DFT results

In experiments on unstrained MoPt2 (Immm), the volume is 14.77 Å³/atom (diffraction). We ran hybrid DFT (HSE06) on MoPt$_2$ intermetallic (space group Immm) ((010)-plane biaxial strain: +1%) and found that its volume per atom is 15.0 Å3/atom. We ran r²SCAN+rVV10 on B$_4$N$_2$PSb (space group Cm) and found that its volume per atom is 11.4 Å3/atom. We ran PET-MAD-S 1.6+D3(BJ) (machine-learned potential) on C$_6$Al$_2$Cl$_{10}$N$_2$Se$_4$ (space group P$\bar{1}$) and found that its volume per atom is 23.3 Å3/atom. When copper magnesium oxide (CuMg$_3$O$_4$) (space group R$\bar{3}$m) is calculated with DFT (r2SCAN), the volume per atom is 9.3 Å3/atom. We ran DFT-PBEsol on gold yttrium oxide (AuYO$_2$) (space group R$\bar{3}$m) and found that its volume per atom is 16.2 Å3/atom. We ran SOGGA on Sc$_2$Al$_3$BN$_6$ (space group R3) ((0001)-plane biaxial strain: +1%) and found that its volume per atom is 10.6 Å3/atom. When NiHf intermetallic (space group R$\bar{3}$m) is calculated with DFT-PBEsol, the volume per atom is 16.5 Å3/atom. In the lab, SiF4 (I-43m) shows a volume of 15.83 Å³/atom (diffraction). We ran rev-vdW-DF2 on tetrafluorosilane (SiF$_4$) (space group C2/c) (remark: doubtful: two programs disagree under rev-vdW-DF2) and found that its volume per atom is 14.6 Å3/atom. When TaCu$_3$ intermetallic (space group Fm$\bar{3}$m) is calculated with EAM (force field), the volume per atom is 13.2 Å3/atom. We ran DFT (r2SCAN) on iron silicide (Fe$_5$Si) (space group P$\bar{6}$2m) ((0001)-plane biaxial strain: +0.5%) (remark: doubtful) and found that its volume per atom is 11.8 Å3/atom. We ran MACE-MPA-0 (machine-learned potential) on rhodium palladium nickel germanide (RhPdNi$_2$Ge$_2$) (space group P4mm) (+0.75% uniaxial deformation along [100]) and found that its volume per atom is 13.6 Å3/atom. When silver indium aluminum selenide (AgIn$_4$AlSe$_8$) (space group P$\bar{4}$2m) is calculated with DFT (r2SCAN), the volume per atom is 28.5 Å3/atom. Measurements on ZnWO4 (P2/c) find a volume of 11.07 Å³/atom (293 K, diffraction). We ran DFT (r2SCAN) on zinc tungsten oxide (ZnWO$_4$) (space group P$\bar{1}$) and found that its volume per atom is 11.0 Å3/atom. When rhombohedral Zn2HgBeS4 (space group R3m, #160) is calculated with DFT-PBEsol, the volume per atom is 19.3 Å3/atom. We ran DFT-PBEsol on Pb$_3$ZnSe$_2$Te$_2$ (space group Pmm2) (remark: doubtful: two programs disagree under PBEsol) and found that its volume per atom is 29.7 Å3/atom. In experiments on unstrained CrN (Fm-3m), the volume is 8.92 Å³/atom (diffraction). When chromium mononitride (CrN) (space group I4/mmm) ((110)-plane biaxial strain: +1%) is calculated with DFT-PBEsol, the volume per atom is 8.6 Å3/atom.